First-principles data

r²SCAN gives the (100) surface of Ca2DyTaO6 (space group P21/c) a specific surface energy of 1.3 J/m^2.
r2SCAN+rVV10 gives a Re2OsGeAs6(110) slab (space group I4/mmm) a specific surface energy of 1.2 J/m^2.
r²SCAN predicts that Mn5Si3-type Zr5Si3 (space group P63/mcm) has a bulk modulus K of 133 GPa.
In the lab, Co0.75Mn0.25B (alloy, Pnma) shows a saturation moment per atom of 0.2646 μB (VSM). r²SCAN gives MnCo3B4 (manganese cobalt boride) (space group Pm) a largest atom-resolved magnetic moment of 2.19 μ_B, a saturation magnetization of 0.42 T, an unsigned degree of spin polarisation at E_F of 64 % and an energy of the lowest non-ferromagnetic order relative to the ferromagnetic state of 12 meV per magnetic atom.
r²SCAN predicts that Na2WO4 (sodium tungsten oxide) (space group Cmcm) has a mean specific surface energy of the Wulff polyhedron of 0.31 J/m^2, a dominant facet family's share of the equilibrium crystal shape (ECS) area of 33 %, a flatness of the equilibrium crystal shape of 1.07, a degree of elongation of the equilibrium particle shape of 1.21, a sphericity of the Wulff shape of 0.88 and a formation energy of a 5-nanometer particle of -2.255 eV per atom.
r²SCAN gives the (103) face of Ba-Pd-Pt-In compound BaPdPtIn2 (space group P4/nmm) a work function φ of 3.5 eV.
r²SCAN gives the Y-Sc-Pd compound Y4Sc3Pd4 (space group Cmc21) a magnetic moment per atom of 0.1 μB/atom.
r²SCAN predicts that Rb2CaSiO4 (space group Pca21) has a magnetic moment per atom of 0.0 μB/atom.